{"formula": "HgB4As4S", "sg": "I-4, No. 82", "xc": "HSE06 with spin-orbit coupling", "computed band gap [eV]": 1.7}
{"formula": "KSc3In2Se2S4", "sg": "C2/m", "xc": "HSE06", "computed band gap [eV]": 1.5}
{"formula": "BaScSn", "sg": "P4/nmm, No. 129", "xc": "r2SCAN+rVV10", "density [g/cm³]": 4.92, "energy above competing phases [meV/atom]": 24, "cohesive energy [eV/atom]": 4.02, "states at Fermi level [per eV per atom]": 0.24}
{"formula": "Nb2O5", "sg": "Pnma, No. 62", "xc": "r²SCAN", "shear modulus [GPa]": 36, "Young's modulus [GPa]": 97, "experimental value": "Nb2O5 (P2/m): shear modulus = 58.5 GPa (polycrystal, 295 K, sonic resonance); Nb2O5 (phase not stated): Young's modulus = 180 GPa (298 K)"}
{"formula": "LuScP2", "sg": "P4/mmm", "xc": "r²SCAN", "bulk modulus [GPa]": 97}
{"formula": "Ga2S3", "sg": "Imm2, No. 44", "xc": "r2SCAN+rVV10, without spin-orbit coupling, averaged at 300 K, over all directions", "mean hole mass [mₑ]": 1.21}
{"formula": "Bi2Ti4O11", "sg": "C2/c, No. 15", "xc": "r2SCAN+rVV10", "density [g/cm³]": 6.32, "energy above competing phases [meV/atom]": -1, "cohesive energy [eV/atom]": 6.11, "experimental value": "density = 6.1 g/cm³ (single crystal, pycnometric)"}
{"formula": "Pt3Rh4Se13", "sg": "P1, No. 1", "xc": "r2SCAN+rVV10", "formation energy [eV/atom]": -0.4}
{"formula": "Sr6Nb2O11", "sg": "P1", "xc": "r2SCAN+rVV10", "computed band gap [eV]": 3.0}
{"formula": "Tl6SiCS7", "sg": "P1, No. 1", "case": "non-spin-polarized", "xc": "r2SCAN+rVV10", "computed least direct gap [eV]": 1.58}
{"formula": "(100)-oriented FeSbSe surface", "sg": "P21/c, No. 14", "case": "non-spin-polarized", "xc": "r2SCAN+rVV10", "surface energy [J/m2]": 1.3}
{"formula": "(102)-oriented In2SnTe surface", "sg": "I-42d, No. 122", "xc": "r²SCAN", "surface energy [J/m2]": 0.4}